Simulation summary

compound  space group  theory  volume per atom [Å³/atom]  experimental value
ReSr2LiN4  P2_1/m  DFT (r2SCAN)  14.9  -
MoWO6  P-1  r²SCAN+U  13.3  -
NaB2AsO6  P1  DFT (r2SCAN)  11.0  -
Ag3VO4  R3m  DFT (r2SCAN)  14.8  Ag3VO4 (C2/c): volume 14.55 Å³/atom (153 K, diffraction)
HgPb2F6  P2_1/c  DFT (PBEsol)  16.4  -
NbFeSrBaO6  F-43m  DFT (r2SCAN)  13.0  -
Pd2ZrSc  Fm-3m  DFT (r2SCAN)  18.3  -
Pd2MnF6  Cmmm  r²SCAN+U  13.8  -
W2Co2BiK3O12  P4_2/nnm  r²SCAN+U  12.1  -
Na3Mn2OsO6  C2/m  r²SCAN+U  11.3  -
In2CaTe4  I-4  r²SCAN+rVV10  36.3  -
Fe2Se3  Pmmn  DFT (PBE)  25.3  -
Ti6ScCl14  P1  r²SCAN+U+rVV10  22.8  -
TiMnLiCl6  P312  r²SCAN+U+rVV10  22.0  -
CuAgRb2F6  Fm-3m  DFT (r2SCAN)  15.2  -
Tl4KO2I  P2_1/m  r²SCAN+rVV10  26.5  -